Calculated properties

| Crystal | Space group | lab value | Theory | Volume [Å³ per atom] |
|---|---|---|---|---|
| Au7Cs3 | Cmmm | - | DFT-r2SCAN | 28.9 |
| Gd2Ti2O7 (gadolinium titanate) | Fd-3m | - | DFT-r2SCAN | 12.0 |
| Cd3Se2S | Cc | - | r2SCAN+rVV10 | 27.2 |
| langasite-type barium tantalum gallium silicate | - | volume 14.17 Å³/atom (298 K, diffraction) | DFT-HSE06 | 14.3 |